Calculated properties

Compound	Symmetry	System	Theory	Remark	Result	observed
ZrHf3O8	P-4m2	(001) in-plane biaxial strain of +2.4%	LDA	doubtful	reciprocal of the direction-averaged inverse hole effective mass 1.469 m₀	-
NbVTa2O10	Amm2	at p = 15 GPa	MS2	-	reciprocal of the direction-averaged inverse hole effective mass 1.230 m₀	-
CoPtTi2	P4/mmm	-	PBEsol	-	density 10.34 g/cm^3; ⟨d_NN⟩ 2.623 Å; cell parameter a 3.180 Å; c-axis length 5.556 Å; ⟨d_NN⟩ (Co site, 14-fold coordination) 2.792 Å	-
NbTa5N6	Cm	(010)-plane biaxial strain: +1%, cell clamped out of plane	r²SCAN	-	⟨d_NN⟩ 2.096 Å; shortest Ta–neighbor distance in the first coordination shell 2.054 Å; longest Ta–X distance (X = first-shell neighbor) 2.185 Å	-
MoW2O9	Cmmm	uniaxial strain ∥ [010]: +1.2%	PBEsol	-	longest W–X distance (X = first-shell neighbor) 1.919 Å; average transverse strain -0.152 %	-
MnCoNi2	Pmmm	-3% uniaxial strain along [100], other dimensions held	PBEsol	-	magnetic moment 0.00 μB/atom	-
TiC2O6	C222	-	optB88-vdW	without LO-TO splitting	highest optical phonon frequency at Γ 1211 cm⁻¹	-
AuSbF4	Cmmm	-	r2SCAN+D3(BJ)	-	calculated band gap 0.72 eV	-
GeInSbTe4	-	free-standing 2D crystal, using the GeBiSbTe4 cell parameters	HSE06	doubtful	ionization potential 5.61 eV	-
BaSrTi2O6	Fm-3m	+2.4% biaxial strain in the (110) plane	r²SCAN	-	calculated E_g^dir 2.081 eV	BaSrTi2O6 (alloy, Pm-3m): smallest direct gap 3.96 eV (film, optical transmittance)
Zn5S3SeTe	Imm2	-	r²SCAN	-	enthalpy of formation -0.84 eV per atom	-
ZrSe2	P-3m1	uniaxial strain ∥ [1-100]: -1%	MACE-MPA-0+D3(BJ) (machine-learned potential)	-	total energy per atom referenced to zero strain 0.796 meV atom⁻¹; longitudinal stress in uniaxial tension (+) or compression (−) -1.052 GPa	-